DFT results

* Pt₂AgS₄ (P2/m): GGA-PBEsol volume 18.9 Å³ per atom
* alpha-Ti₃AlC₂: PET-MAD-S 1.6 (machine-learned potential) volume 12.8 Å³ per atom
* WSiO₄ (I4₁md), I41md ordering: r²SCAN volume 9.5 Å³ per atom
* ordered Ba₀.₇₅Sr₀.₂₅CuO₂ (Cm), under biaxial strain of +2% in the (010) plane: r²SCAN volume 16.4 Å³ per atom
* Lu2ZnNi2 (Immm): HSE volume 17.6 Å³ per atom
* MoGa6 (Fm-3m): SCAN+rVV10 volume 16.6 Å³ per atom
* KCuSe (P63/mmc): MS2 volume 24.0 Å³ per atom [observed: volume = 24.06 Å³/atom (diffraction)]
* TaMoN (P4/nmm), under an applied pressure of 6 GPa: PET-OMat-S (machine-learned potential) volume 12.3 Å³ per atom [observed: TaMoN (P4/nmm) at ambient pressure: volume = 12.34 Å³/atom (diffraction)]
* CsK₂RhO₂ (I4/mmm), under biaxial strain of +2% in the (001) plane: GGA-PBEsol volume 23.6 Å³ per atom
* IrZn7 (Fm-3m): SevenNet-l3i5 (machine-learned potential) volume 14.6 Å³ per atom
* ordered In₀.₆Sc₀.₄N (C2/m), +3% strain applied along the [001] axis: PET-OMAD-S (machine-learned potential) volume 12.2 Å³ per atom
* ScTiCu2 (P4/mmm): GGA-PBEsol volume 15.3 Å³ per atom